formula & symmetry & functional & result & measured \\
\hline
Zn2GaSbN4 & Pc & Slack's formula on r2SCAN's elastic constants & lattice thermal conductivity at 300 K by Slack's formula 8.7 W/(m K) & - \\
Y$_3$C$_3$SCl & C2/m & r2SCAN+rVV10 & volume 17.9 Å³ per atom & - \\
Zr$_2$HIBr$_5$ & Amm2 & r2SCAN, from the Fermi surface & mean plasma frequency 1.85 eV & - \\
Rb3Nb3O6(BO3)2 & P31m & r²SCAN & hydrostatic piezoelectric coefficient 24.2 pC/N; least principal strain coefficient in a field along the polar axis -5.8 pC/N; largest piezoelectric shear coefficient 32.3 pC/N; largest coupling of a shear thickness vibration 26.5 % & - \\
potassium zinc antimonide KZnSb & P6$_3$/mmc & r²SCAN & density 4.02 g/cm³; energy above competing phases -107 meV/atom; cohesive energy 2.15 eV/atom & - \\
hexagonal Y2O2S & P-3m1 & HSE & theoretical least direct gap 4.39 eV & - \\
SrSiP$_2$ & I$\bar{4}$2d & r2SCAN+rVV10 & theoretical band gap 1.38 eV & - \\
sodium aluminum fluoride Na$_3$AlF$_6$ & P$\bar{3}$1c & HSE & theoretical least direct gap 9.25 eV & - \\
Ba(BH$_4$)$_2$ & R$\bar{3}$ & r²SCAN & net moment 0.00 μB per atom & - \\
Ca2SnGeTe4 & Cm & r²SCAN & density 5.04 g/cm³; energy above competing phases 27 meV/atom; cohesive energy 3.57 eV/atom & - \\
intermetallic LiZnGa & Cmcm & r²SCAN & volume 14.9 Å³ per atom & - \\
NbCuZn6 & Fm-3m & r²SCAN & energy of formation -0.03 eV per atom & - \\
B-Ta$_2$O$_5$ & - & r2SCAN, of the electrons alone, at long wavelengths & refractive index 2.270; birefringence 0.193 & Ta2O5 (phase not stated): refractive index = 2.24 (single crystal, at 514.5 nm) \\
intermetallic AcAgSn & P6$_3$/mmc & isotropic Eliashberg theory in r2SCAN & superconducting temperature by isotropic Eliashberg theory in r2SCAN 0.0 K & - \\
defect chalcopyrite HgIn$_2$Se$_4$ & - & HSE06 with spin-orbit coupling & share of the conduction edge's spins on one axis in HSE06 50 %; spin splitting at the conduction edge in HSE06 0.000 meV; band gap with spin-orbit coupling in HSE06 1.36 eV; spin splitting at the valence edge in HSE06 0.000 meV; split-off energy of the valence edge in HSE06 0.425 eV; Rashba coefficient of the conduction edge in HSE06 0.06 eV Å & band gap = 1.58 eV (experimental column of Table 2) \\
C54 TiSi$_2$ & - & rev-vdW-DF2 & energy of formation -0.55 eV per atom & formation enthalpy = -170.9 kJ/mol (powder, high-temperature calorimetry) \\
Ta2B2O7(C2O4) & Amm2 & r2SCAN+rVV10 & volume 17.6 Å³ per atom & - \\
lutetium aluminum fluoride LuAlF$_6$ & Pn$\bar{3}$ & r²SCAN & static permittivity 5.3 & - \\
cesium strontium vanadium oxide Cs$_2$SrV$_2$O$_7$ & R$\bar{3}$m & HSE & theoretical least direct gap 5.14 eV & - \\
bismuth chloride BiCl$_3$ & Immm & r²SCAN & electronic permittivity by r2SCAN 4.61 & - \\
L12 TiCo3 & Pm-3m & GGA-PBE & density 7.96 g/cm³; energy above competing phases -23 meV/atom; cohesive energy 5.35 eV/atom; states at Fermi level 1.09 per eV per atom & - \\
Cs6WO6 & R-3 & r²SCAN & energy of formation -1.81 eV per atom & - \\
BiI3 & C2/m & r2SCAN+rVV10 & energy of formation -0.47 eV per atom & BiI3 (R-3): formation enthalpy = -150 kJ/mol (298 K) \\
Al4P2S3 & Cmc21 & a calculation of effective masses (r2SCAN on HSE06's structure, without spin-orbit coupling) & hole mass in the lightest direction 0.45 mₑ; holes' distance to the next band at their edge 0.03 eV; electrons' least distance to the next band, among the states near their edge 0.00 eV; holes' least distance to the next band, among the states near their edge 0.00 eV; distance from the electrons' edge to the other spin's 0.00 eV; distance from the holes' edge to the other spin's 0.00 eV & - \\